{"compound": "MnFeCoNi", "space_group": "No. 156", "system": "same cell size and shape as MnFePdNi", "method": "DFT-PBEsol", "remark": "doubtful", "magnetic moment [μB/atom]": 0.55, "expt.": "unstrained MnFeCoNi (fcc, Fm-3m): saturation moment per atom 0.19 μB (as-cast, not at 0 K)"}
{"compound": "RuCo2Cu", "space_group": "Cm", "system": "-3% biaxial strain in the (100) plane", "method": "DFT-PBEsol", "magnetic moment [μB/atom]": 0.83}
{"compound": "L10 NiFe", "space_group": "No. 123", "system": "+3% (100) biaxial strain, out-of-plane dimension fixed", "method": "DFT-r2SCAN", "magnetic moment [μB/atom]": 1.76, "expt.": "unstrained Fe0.5Ni0.5 (alloy, Fm-3m): saturation moment per atom 1.65 μB (magnetisation)"}
{"compound": "PdReS2Se2", "space_group": "No. 156", "method": "RPBE", "magnetic moment [μB/atom]": 0.15}
{"compound": "B2 FeCo", "space_group": "Pm-3m", "method": "PW91", "magnetic moment [μB/atom]": 2.25, "expt.": "saturation moment per atom 2.5 μB (0 K)"}
{"compound": "AgCrS2", "space_group": "No. 12", "system": "(001) in-plane biaxial strain of -1.2%", "method": "DFT-PBEsol", "magnetic moment [μB/atom]": 0.00}
{"compound": "Li3Ru3PdO8", "space_group": "R-3m", "system": "on the lattice of Li3Fe3PdO8", "method": "LDA+U", "magnetic moment [μB/atom]": 0.20}
{"compound": "TiVO3", "space_group": "R3c", "method": "DFT-PBEsol", "magnetic moment [μB/atom]": 0.27}
{"compound": "Ca6Cr5O15", "space_group": "P1", "method": "PBE+U", "magnetic moment [μB/atom]": 0.08}
{"compound": "Li2Fe3AsO8", "space_group": "No. 166", "method": "PBE+U", "magnetic moment [μB/atom]": 0.36}
{"compound": "TaVO4", "space_group": "No. 113", "system": "same cell size and shape as TaNbO4", "method": "DFT (LDA)", "magnetic moment [μB/atom]": 0.32}
{"compound": "ZrVSe2Te2", "space_group": "No. 6", "method": "r²SCAN+rVV10", "magnetic moment [μB/atom]": 0.24}